DFT results

Calculations on sidorenkite (Na₃MnCPO₇) (+1% uniaxial strain along [001]) with GGA-PBEsol yield a largest spin moment on one atom of 4.475 μB, an energy relative to the unstrained cell of 0.347 meV/atom and a uniaxial stress, positive in tension of 1.000 GPa.
With RPBE, we obtain for Ga2NP in P3m1 a density of states within about 0.2 eV of the Fermi level of 0.075 states/eV per atom.
With GGA-PBE, we obtain for cubic Co₄N in #221 (remark: without LO-TO splitting) a top optical phonon of 626 cm-1.
With r²SCAN, we obtain for a 2D slab of Sn₃Se₄S₂ (+2% uniaxial strain in its plane, at right angles to a shortest lattice vector, other dimensions held) a hole mass (harmonic mean over directions) of 0.474 m_e, an energy relative to the unstrained cell of 3.401 meV/atom and a uniaxial stress, positive in tension of 1.318 N/m.
With r²SCAN, we obtain for rhombohedral Zn₃InAlO₆ in #160 a volume of 11 Å³/atom.
With HSE06@PBE, we obtain for Cs4Au6S5 in P31m (+1.5% uniaxial strain along [0001], other dimensions held) a calculated smallest direct gap of 3.172 eV.
With r²SCAN, we obtain for orthorhombic Ge₅Si₃ in #25 (+0.75% uniaxial strain along [100]) a longest distance from Ge to its first shell of neighbours of 2.451 Å and a mean transverse strain of -0.146 %.
Calculations on rhombohedral InAlN₂ in #166 with GGA-PBE yield a volume of 11 Å³/atom.
Calculations on orthorhombic TaMo₃Se₈ in #44 with PBE+D3(BJ) yield a lattice constant a of 3.318 Å, a lattice constant b of 25.21 Å, a lattice constant c of 5.751 Å, a density of 7.598 g/cm³, a mean distance to the nearest neighbour of 2.540 Å and a shortest distance from Ta to its first shell of neighbours of 2.565 Å.
Calculations on a 2D slab of Al₂SeS with WC yield a calculated smallest direct gap of 2.625 eV.
With GGA-PBEsol, we obtain for tetragonal CdTi₄P₄S in #139 an energy of formation of -0.6 eV/atom.
Calculations on WSSe in P3m1 with GFN1-xTB (tight binding) yield a volume of 18 Å³/atom.
With GGA-PBE, we obtain for LuInGa2O6 in Cm a volume of 12 Å³/atom.
With MACE-MPA-0 (machine-learned potential), we obtain for rhombohedral NaLiVNbS₆ in #146 a shear modulus (Hill average) of 13.30 GPa, a Young's modulus (Hill average) of 33.78 GPa, an elastic constant C11 of 61.50 GPa, an elastic constant C12 of 16.98 GPa, an elastic constant C13 of 8.76 GPa and an elastic constant C33 of 37.17 GPa.
Calculations on rhombohedral Bi₂Se₃ with GGA-PBEsol (remark: doubtful: the gap is so narrow that the bands may be crossed or inverted) yield a calculated smallest direct gap of 0.075 eV. Experimentally, Bi2Se3 (R-3m) has a band gap of 0.3 eV (quintuple-layer structure, ARPES).
Calculations on TiTaRuCo in P4mm (+3% biaxial strain in the (110) plane) with MACE-MPA-0 (machine-learned potential) yield a volume of 15 Å³/atom.
Calculations on In2NP in P3m1 with SCAN yield a volume of 20 Å³/atom.
Calculations on orthorhombic CoAuSi₂ in #31 with SevenNet-0 (machine-learned potential) (remark: doubtful: it relaxed to a cell whose proportions differ from the given one's by over 8%) yield a volume of 14 Å³/atom.
With LDA, we obtain for cubic In₄As₃P in #215 a shear modulus (Hill average) of 28.85 GPa, a Young's modulus (Hill average) of 74.96 GPa, an elastic constant C11 of 87.26 GPa, an elastic constant C12 of 49.57 GPa, an elastic constant C44 of 38.39 GPa and a Poisson's ratio (Hill average) of 0.299.
With HSE06@PBE, we obtain for CaPbZr2O6 in P4/mmm a calculated band gap of 4.2 eV.
Calculations on SnC in P63mc with HSE06@PBE yield a calculated band gap of 1.6 eV.
Calculations on anatase-type SnO₂ with GW (G₀W₀@PBEsol) yield a calculated band gap of 2.7 eV. Experiment gives SnO2 (rutile, P42/mnm) a band gap of 3.8 eV (powder, UV-vis-NIR diffuse reflectance).
Calculations on tetragonal CsRbMnHgF₆ in #131 with LDA+U yield a net moment of 0.5 μB/atom.
Calculations on wurtzite SiC (+1% biaxial strain in the (11-20) plane) with MACE-MPA-0 (machine-learned potential) yield an energy relative to the unstrained cell of 3.453 meV/atom and a mean in-plane stress, positive in tension of 5.144 GPa.
With PW91, we obtain for orthorhombic Fe₂Pt₃Pd₃ in #65 (at 20 GPa) a density of states within about 0.2 eV of the Fermi level of 1.117 states/eV per atom, a spin polarisation near the Fermi level of -42.12 % and a largest spin moment on one atom of 3.062 μB.
Calculations on WTiO4 in Pnc2 (-1.6% uniaxial strain along [100]) with GGA-PBE yield a density of states within about 0.4 eV of the Fermi level of 0.632 states/eV per atom, an energy relative to the unstrained cell of 1.979 meV/atom and a uniaxial stress, positive in tension of -3.950 GPa.
With GGA-PBE, we obtain for orthorhombic MoW₂O₉ in #65 an energy of formation of -2.0 eV/atom.
Calculations on tetragonal Ba₃CrTaO₇ in #107 with PBE+U yield a lattice constant a of 4.068 Å and a lattice constant c of 21.89 Å.
Calculations on orthorhombic TiNbSi₄ in #38 with GGA-PBE (remark: doubtful: it includes the strain energy of another functional's geometry) yield an energy of formation of -0.5 eV/atom.
Calculations on orthorhombic Pb₃ZrTi₂O₉ in #35 (+2.4% uniaxial strain along [010]) with GGA-PBE yield an energy relative to the unstrained cell of 3.109 meV/atom and a uniaxial stress, positive in tension of 2.997 GPa.
Calculations on monoclinic SnGeO₄ in #13 (+2% biaxial strain in the (001) plane) with GGA-PBEsol yield a mean electron mass of 0.15 m_e.
Calculations on BaSrHfTiO6 in Pmm2 with PET-MAD-S 1.6 (machine-learned potential) yield a volume of 13 Å³/atom.